Q: What does PET-OMat-S (machine-learned potential) give for CaScTeSe (R3m, #160)?
A: The stiffness matrix element C44 is 43.59 GPa, the isotropic Poisson ratio (VRH) is 0.252, the longitudinal sound velocity vl (polycrystalline) is 4.516 km/s, the polycrystalline transverse sound velocity is 2.601 km/s and the Debye temperature from elastic wave velocities is 291.1 K.

Task: estimate the r2SCAN+D3(BJ)+SOC result for PtRhB2 (I-4m2, #119) (at 4.5 GPa).
Answer: DOS near EF (about ±0.2 eV) 0.462 states/eV per atom and ⟨vF⟩ 4.792 10⁵ m/s

Q: What does LDA give for cubic trivanadium silicide (-2% uniaxial strain along [110])?
A: The DOS near EF (about ±0.2 eV) is 1.346 states/eV per atom, the strain energy per atom is 0.100 meV atom⁻¹ and the tension-positive uniaxial stress is -2.561 GPa.

Q: What does PBEsol give for Pb2GaNbO6 (P4/mmm, #123)?
A: The harmonic mean of the directional hole effective masses is 0.461 m₀, the Hill shear modulus is 92.37 GPa, the Hill-averaged Young's modulus is 236.4 GPa, the stiffness matrix element C11 is 326.8 GPa and the stiffness matrix element C12 is 111.7 GPa.

Task: estimate the MACE-MPA-0 (machine-learned potential) result for Sr2AgCuSe4 (C2/m, #12).
Answer: Hill shear modulus 10.41 GPa, Hill-averaged Young's modulus 28.50 GPa, isotropic Poisson ratio (VRH) 0.369, longitudinal sound velocity vl (polycrystalline) 3.171 km/s, polycrystalline transverse sound velocity 1.444 km/s and Debye temperature from elastic wave velocities 160.4 K

Task: estimate the r2SCAN result for ScAlN2 (P-4m2, #115) (+2% biaxial strain in the (110) plane).
Answer: out-of-plane strain ε⊥ for the (110) orientation -2.892 %

Q: What does r2SCAN give for CdZn2Te3 (Cc, #9) (+1.5% biaxial strain in the (001) plane)?
A: The first-shell Te bond distance (max.) is 2.853 Å and the out-of-plane strain ε⊥ for the (001) orientation is -0.970 %.

Task: estimate the r2SCAN+D3(BJ) result for Cs3NaAu2AsP (Pm, #6).
Answer: calculated minimum direct energy gap 0.534 eV

Task: estimate the r2SCAN result for InAl3P2As2 (R3m, #160) (+1% biaxial strain in the (0001) plane) (remark: without LO-TO splitting).
Answer: maximum zone-center phonon frequency (no LO-TO splitting) 450 cm^-1

Q: What does PBEsol give for Ta2Co (I4/mcm, #140) (-1% biaxial strain in the (001) plane)?
A: The DOS near EF (about ±0.2 eV) is 0.815 states/eV per atom, the strain energy per atom is 4.255 meV atom⁻¹ and the mean biaxial stress (tension positive) is -4.589 GPa.

Task: estimate the HISS result for B35 iron monogermanide (+3% biaxial strain in the (10-10) plane).
Answer: V/N 16.5 A^3/atom
When unstrained FeGe (P213) is measured, the volume is 12.89 Å³/atom (diffraction).

Task: estimate the PBEsol result for TaNbCo3Cu (R3m, #160) (+3% biaxial strain in the (0001) plane, other dimensions held) (remark: without LO-TO splitting).
Answer: maximum zone-center phonon frequency (no LO-TO splitting) 361 cm^-1

Q: What does r2SCAN give for SrPbCl4 (P4/mmm, #123) (on the lattice of BaPbCl4)?
A: The average nearest-neighbor distance ⟨dNN⟩ is 3.105 Å and the mean Sr-site bond distance (CN = 8) is 3.105 Å.

Task: estimate the mBEEF result for L12 Fe3Ge (-1.6% biaxial strain in the (001) plane).
Answer: calculated band gap Eg 0.00 eV

Task: estimate the r2SCAN result for Cs2NaAlBr3F3 (Fmm2, #42).
Answer: mass density 3.694 g/cm3, average nearest-neighbor distance ⟨dNN⟩ 2.420 Å, cell length a 8.173 Å, lattice parameter b 11.12 Å, unit cell dimension c 12.11 Å and ⟨dNN⟩ for F 1.710 Å

Q: What does r2SCAN give for MgBe3O4 (P63mc, #186)?
A: The electron effective mass is 0.51 m₀.